DFT results

With PBE+U, we obtain for K2EuNb2O7 (space group I4/mmm, #139) a volume of 15.0 Å³/atom.

With DFT-PBEsol, we obtain for Ag3AuCu2Sn2 (space group Amm2, #38) (under biaxial strain of -1.5% in the (001) plane) a volume of 16.8 Å³/atom.

Calculations on Pb7SeTe6 (space group C2/m, #12) (under biaxial strain of +0.8% in the (001) plane) with DFT-PBEsol yield a volume of 33.0 Å³/atom.

Calculations on TaNbAsP (space group Imm2) (-0.75% biaxial strain in the (001) plane) with DFT (r2SCAN) yield a volume of 16.5 Å³/atom.

Calculations on BaMgTi2O6 (space group R3m) with DFT (r2SCAN) yield a volume of 12.5 Å³/atom.

Calculations on matlockite PbFCl (under biaxial strain of -1.5% in the (001) plane) with DFT-PBE yield a volume of 20.9 Å³/atom. In the lab, unstrained PbFCl (P4/nmm) shows a volume of 20.31 Å³/atom (diffraction).

With DFT-PBEsol, we obtain for zinc-blende gallium(III) antimonide (space group F-43m, #216) a volume of 28.5 Å³/atom.

Calculations on BiSbTe3 (space group P21/m) (+0.5% biaxial strain in the (001) plane) with MACE-MPA-0+D3(BJ) (machine-learned potential) yield a volume of 32.9 Å³/atom.

With DFT (r2SCAN), we obtain for SbNbO4 (space group Cmmm, #65) a volume of 13.4 Å³/atom. As measured, SbNbO4 (Pna21) has a volume of 13.47 Å³/atom (diffraction).

Calculations on WTiO4 (space group Cmmm, #65) (under biaxial strain of +2% in the (010) plane) with PET-OMat-S (machine-learned potential) (remark: doubtful: it relaxed to a cell whose proportions differ from the given one's by over 8%) yield a volume of 11.9 Å³/atom.

Calculations on cubic perovskite strontium zirconium oxide with WC yield a volume of 14.1 Å³/atom. As measured, SrZrO3 (Pnma) has a volume of 13.79 Å³/atom (diffraction).

With PET-OMAD-S (machine-learned potential), we obtain for fluorite-type LaH2 (space group Fm-3m) (-0.75% uniaxial strain along [001]) a volume of 14.6 Å³/atom. Measurements on unstrained LaH2 (Fm-3m) find a volume of 15.17 Å³/atom (diffraction).

With PET-OMat-S (machine-learned potential), we obtain for Cu3Mn (space group Pmmm, #47) (under biaxial strain of +1.5% in the (001) plane) (remark: doubtful: it relaxed to a cell whose proportions differ from the given one's by over 8%) a volume of 12.6 Å³/atom.

With PET-MAD-S 1.6 (machine-learned potential), we obtain for CdHgZnS3 (space group P3m1, #156) (under biaxial strain of -2% in the (0001) plane) a volume of 23.0 Å³/atom.

Calculations on Sb2BiClI2 (space group Pmc21, #26) with DFT (LDA) yield a volume of 33.1 Å³/atom.

With DFT-PBE, we obtain for HgZnS2 (space group P3m1, #156) a volume of 23.5 Å³/atom.